| Crystal | Symmetry | Case | Method | Cell volume per atom [Å3/atom] | experiment |
|---|---|---|---|---|---|
| Al4P2AsSb | R3m, no. 160 | - | GFN1-xTB (tight binding) | 22.2 | - |
| CaZrGeO5 | C2/c, no. 15 | -0.8% biaxial strain parallel to (001) | rigid-ion Morse (force field) | 13.5 | - |
| ZnH4O2Br2 | C2/m, no. 12 | - | GGA-PBEsol | 13.9 | ZnH4O2Br2 (Immm): volume 15.95 Å³/atom (diffraction) |
| PdZnAs | F-43m, no. 216 | - | HSEsol | 16.9 | - |
| TaIr2In | I4/mmm, no. 139 | - | BLYP | 17.3 | - |
| AlAg | Pmmn, no. 59 | - | BEEF-vdW | 17.1 | AlAg (R-3m): volume 17.18 Å³/atom (diffraction) |
| Pt4Au | I4/m, no. 87 | - | r²SCAN+D3(BJ) | 15.5 | - |
| ZnGa2SiN4 | I-42m, no. 121 | - | PBEsol+D3(BJ) | 10.8 | - |
| Ca2ScTaO6 | P4/mmm, no. 123 | - | LAK | 13.1 | - |
| lonsdaleite (carbon) | - | initial structure: lonsdaleite | LDA | 5.5 | volume 5.66 Å³/atom (diffraction) |
| HgZn3Se2Te2 | P3m1 | - | GGA-PBEsol | 26.6 | - |
| Al5N2SbP2 | Cm, no. 8 | - | SCAN+rVV10 | 16.7 | - |